DFT results

1. KCo2P2 (I4/mmm): DFT (r2SCAN) compression modulus 63 GPa
2. LiAlSnSiN4 (P2_1/c): DFT (r2SCAN) compression modulus 159 GPa
3. NbGe2 (Pnma): DFT (LDA) compression modulus 156 GPa
4. cubic spinel CuIn5S8: DFT (r2SCAN) compression modulus 76 GPa
5. Gd7Cu16ZnO32 (P1): r2SCAN+U compression modulus 159 GPa
6. Fe5CoGe6 (P2/m): DFT (r2SCAN) compression modulus 123 GPa
7. Sr2Zr11CdAl2Bi2 (I4/mmm): DFT-PBEsol compression modulus 72 GPa
8. Pb3Hf2O10 (Pca2_1): DFT (r2SCAN) compression modulus 151 GPa
9. GeH6C2P2O6 (P6_3): r2SCAN+rVV10 compression modulus 19 GPa
10. Zr5TiMo12O47Se (P1): r2SCAN+rVV10 compression modulus 30 GPa
11. LiSr2IrO6 (I4/m): DFT (r2SCAN) compression modulus 99 GPa
12. KNiVS4 (P4_2/mnm): r2SCAN+U+rVV10 compression modulus 23 GPa
13. Mg3Ni2Sn (Fd-3m): r2SCAN+rVV10 compression modulus 87 GPa
14. Ti5Si4 (Pnma): DFT (r2SCAN) compression modulus 150 GPa
15. AgOsO3 (F-43m): DFT (r2SCAN) compression modulus 154 GPa
16. Rb2Zr21O6N18 (P-62m): DFT (r2SCAN) compression modulus 174 GPa
17. VSb3O6(SO4)4 (P1): r2SCAN+rVV10 compression modulus 46 GPa
18. PtCu3Be4 (Im-3m): DFT (r2SCAN) compression modulus 171 GPa
19. Ca3Al2Ge3O12 garnet: DFT-PBEsol compression modulus 147 GPa
20. C49-TiSi2: DFT (r2SCAN) compression modulus 135 GPa [measured: TiSi2 (Fddd): bulk modulus 148.9 GPa (single crystal, Hill average of Nakamura's measured elastic constants)]
21. Sc2TeSe2 (Fddd): r2SCAN+rVV10 compression modulus 51 GPa
22. ordered NiGe0.875Si0.125 (Pm): DFT (r2SCAN) compression modulus 153 GPa
23. orthorhombic BaBi4Ti4O15 (Cmc2_1): DFT (r2SCAN) compression modulus 79 GPa
24. YScSeS2 (Pnma): DFT (r2SCAN) compression modulus 71 GPa
25. RbZr4O2N3 (R-3m): DFT (r2SCAN) compression modulus 166 GPa
26. Ti5O7 (C2/m): DFT (r2SCAN) compression modulus 211 GPa
27. NiIrGe2 (Pmc2_1): DFT (r2SCAN) compression modulus 167 GPa
28. AlF3 (P2_1/m): DFT (r2SCAN) compression modulus 42 GPa [measured: AlF3 (R-3c): bulk modulus 53.06 GPa (powder, 295 K, diamond-anvil X-ray diffraction)]
29. SrCaNCl (R3m): r2SCAN+rVV10 compression modulus 61 GPa
30. LiGdMgN2 (P3m1): DFT (r2SCAN) compression modulus 129 GPa
31. SmRu2Si2 (P21/m): DFT (r2SCAN) compression modulus 165 GPa
32. Bi4Ga5Rh3O18 (P2): DFT (r2SCAN) compression modulus 104 GPa